{"compound": "zinc-blende CdTe", "space_group": "F-43m", "system": "+2% biaxial strain in the (001) plane", "method": "PET-OMAD-S (machine-learned potential)", "mean atomic volume [A^3/atom]": 34.7, "measured": "unstrained CdTe (F-43m): volume = 34.01 Å³/atom (diffraction)"}